Simulation summary

Within r2SCAN meta-GGA, BaCdAsF (space group P4/nmm) is found to have a density of 6.083 g/cm³, a mean distance to the nearest neighbour of 2.721 Å, a lattice constant a of 4.427 Å, a lattice constant c of 9.574 Å and a mean distance from the As site to its 4 nearest neighbours of 2.786 Å. Experiment gives it a = 4.401 Å (powder).

Sc<sub>4</sub>In<sub>3</sub>N<sub>7</sub> (space group I4/mmm) (I4/mmm order with 38% unlike pairs) was studied in HSE06 hybrid DFT, where its density equals 6.214 g/cm³, its mean distance to the nearest neighbour equals 2.238 Å, its lattice constant a equals 3.224 Å and its lattice constant c equals 32.01 Å.

Within r2SCAN+rVV10, SnGe2O3 (space group P21/m) is found to have a density of 5.636 g/cm³, a mean distance to the nearest neighbour of 2.001 Å, a lattice constant a of 4.080 Å, a lattice constant b of 3.306 Å, a lattice constant c of 13.63 Å and a β of the conventional cell of 90.97 °.

Within DFT (PBEsol), MnInAl2 (space group I4/mmm) is found to have a density of 5.942 g/cm³, a mean distance to the nearest neighbour of 2.759 Å, a lattice constant a of 3.901 Å, a lattice constant c of 8.214 Å and a mean distance from the In site to its 12 nearest neighbours of 2.808 Å.

Within HSE06 hybrid DFT, SrScAlSe4 (space group P4/nbm) is found to have a density of 3.917 g/cm³, a mean distance to the nearest neighbour of 2.555 Å, a lattice constant a of 7.831 Å, a lattice constant c of 6.573 Å and a mean distance from the Sc site to its 4 nearest neighbours of 2.576 Å.

InFeRh<sub>4</sub>Al<sub>2</sub> (space group P4/mmm) was studied in r2SCAN meta-GGA (remark: not the ground state), where its density equals 9.353 g/cm³, its mean distance to the nearest neighbour equals 2.619 Å, its lattice constant a equals 4.306 Å, its lattice constant c equals 6.093 Å and its mean distance from the In site to its 8 nearest neighbours equals 2.675 Å.

ScAsSeTe<sub>2</sub> (space group R-3m) was studied in r2SCAN+D3(BJ), where its density equals 5.617 g/cm³, its mean distance to the nearest neighbour equals 2.812 Å, its lattice constant a equals 3.965 Å, its lattice constant c equals 59.16 Å and its mean distance from the As site to its 6 nearest neighbours equals 2.813 Å.

Within DFT (PBEsol), Mn<sub>2</sub>Fe<sub>3</sub>Pt<sub>2</sub>Ni<sub>3</sub> (space group P4/mmm) (remark: not the ground state) is found to have a density of 11.46 g/cm³, a mean distance to the nearest neighbour of 2.518 Å, a lattice constant a of 2.647 Å, a lattice constant c of 17.45 Å and a mean distance from the Pt site to its 12 nearest neighbours of 2.662 Å.